{"formula": "trigonal SiSe2", "sg": "P-3m1", "xc": "rVV10", "volume [Å³ per atom]": 22.3, "measured": "SiSe2 (Ibam): volume = 28.28 Å³/atom (diffraction)"}
{"formula": "Ge3Si11", "sg": "R3m", "xc": "PET-OMAD-S (machine-learned potential)", "remark": "without LO-TO splitting", "highest zone-center phonon frequency [cm⁻¹]": 491}
{"formula": "cubic AgCuSi", "sg": "F-43m", "xc": "r²SCAN", "volume [Å³ per atom]": 16.0}
{"formula": "orthorhombic LiGaSSe", "sg": "I2_12_12_1", "case": "ε_biax = -1% in the (010) plane", "xc": "r2SCANh", "calculated smallest direct gap [eV]": 3.826, "energy relative to the unstrained cell [meV/atom]": 0.949, "mean in-plane stress, positive in tension [GPa]": -0.717}
{"formula": "triclinic ordered Mo0.8W0.2", "sg": "P-1", "xc": "PBEsol", "density of states within about 0.4 eV of the Fermi level [states/eV per atom]": 0.628, "highest zone-centre vibration of the computed cell [cm⁻¹]": 270.1}
{"formula": "trigonal RhNi2Al3", "sg": "P-3m1", "xc": "r2SCAN+rVV10", "density of states within about 0.2 eV of the Fermi level [states/eV per atom]": 0.539, "Drude plasma energy (mean over directions) [eV]": 6.314, "Drude plasma energy (in the basal plane) [eV]": 6.237, "Drude plasma energy (along c) [eV]": 6.466, "resistivity times mean free path, ρλ (mean over directions) [10⁻¹⁶ Ω m²]": 8.020, "resistivity times mean free path, ρλ (in the basal plane) [10⁻¹⁶ Ω m²]": 8.276}
{"formula": "SrLaZn2Sb2", "sg": "P-3m1", "xc": "LDA", "calculated band gap [eV]": 0.00}
{"formula": "orthorhombic KBa2BiO5", "sg": "Immm", "case": "ε_biax = -2% in the (010) plane", "xc": "PBEsol", "volume [Å³ per atom]": 18.1}
{"formula": "orthorhombic MgGeAsP", "sg": "I2_12_12_1", "xc": "LDA", "formation energy [eV per atom]": -0.27}
{"formula": "tetragonal Y2SiSe", "sg": "P4/mmm", "xc": "LDA", "density of states within about 0.2 eV of the Fermi level [states/eV per atom]": 0.221, "mean Fermi velocity [10⁵ m/s]": 5.541}
{"formula": "epsilon-TaN", "sg": "P-62m", "case": "ε_biax = -0.8% in the (0001) plane", "xc": "PBEsol", "calculated band gap [eV]": 0.00, "measured": "unstrained TaN (ε, hexagonal, P-62m): band gap = 0 eV (a metal, no gap)"}
{"formula": "orthorhombic Cs2Pt3Te4", "sg": "Fmmm", "xc": "PET-MAD-S 1.6 (machine-learned potential)", "shear modulus (Hill average) [GPa]": 7.95, "Young's modulus (Hill average) [GPa]": 20.78, "Poisson's ratio (Hill average)": 0.308, "longitudinal speed of sound in a polycrystal [km/s]": 1.984, "transverse speed of sound in a polycrystal [km/s]": 1.046, "elastic Debye temperature [K]": 106.8}
{"formula": "orthorhombic SiC", "sg": "Pnnm", "case": "under an applied pressure of 9 GPa", "xc": "r²SCAN", "remark": "without LO-TO splitting", "highest zone-center phonon frequency [cm⁻¹]": 963, "measured": "SiC (3-layer polytype, F-43m) at ambient pressure: highest zone-centre phonon = 795 cm⁻¹ (Raman)"}
{"formula": "rhombohedral ordered Ge0.5Si0.5C", "sg": "R3m", "case": "-1% axial strain in the [0001] direction", "xc": "PET-OMAD-S (machine-learned potential)", "mean lattice thermal conductivity at 300 K [W/(m K)]": 184.6, "lattice thermal conductivity across the c axis at 300 K [W/(m K)]": 213.2, "lattice thermal conductivity along the c axis at 300 K [W/(m K)]": 127.4, "mean lattice thermal conductivity at 300 K with a single isotope of each element [W/(m K)]": 251.9}
{"formula": "rhombohedral ordered In0.5Ga0.5N", "sg": "R3m", "case": "under an applied pressure of 16 GPa", "xc": "PET-OMAD-S (machine-learned potential)", "volume [Å³ per atom]": 12.3}
{"formula": "HfTiSe2Te2", "sg": "Pm", "case": "+0.5% biaxial strain in the (100) plane", "xc": "rVV10", "remark": "without LO-TO splitting", "highest zone-center phonon frequency [cm⁻¹]": 248}
{"formula": "rhombohedral Ni3In2Se2", "sg": "R-3m", "xc": "HSE06", "volume [Å³ per atom]": 17.2}
{"formula": "cubic ordered CsSr0.5Ca0.5H3", "sg": "Fm-3m", "xc": "BEEF-vdW", "formation energy [eV per atom]": -0.43}
{"formula": "monoclinic Tl2ThSnS4", "sg": "P2/m", "xc": "HSE06", "remark": "without LO-TO splitting", "highest zone-center phonon frequency [cm⁻¹]": 289}
{"formula": "K2Na2HgAs2", "sg": "R-3m", "xc": "HSE06", "lowest optical phonon at the zone centre (negative if imaginary) [cm⁻¹]": 34.29}
{"formula": "orthorhombic K2PdF3Br", "sg": "Amm2", "xc": "PBEsol", "mean electron effective mass [electron masses]": 1.20}
{"formula": "Cs3K2AuSb2", "sg": "R-3m", "xc": "rVV10", "formation energy [eV per atom]": -0.56}
{"formula": "hexagonal IrRuGe", "sg": "P-62m", "xc": "PBEsol+SOC", "remark": "doubtful: it includes the strain energy of another functional's geometry", "formation energy [eV per atom]": 0.03}
{"formula": "monoclinic Rb2Zn2OSe2", "sg": "C2/m", "xc": "HSE06", "density [g/cm³]": 4.601, "mean distance to the nearest neighbour [Å]": 2.380, "lattice constant a [Å]": 12.38, "lattice constant b [Å]": 4.100, "lattice constant c [Å]": 7.899, "β of the conventional cell [°]": 121.1}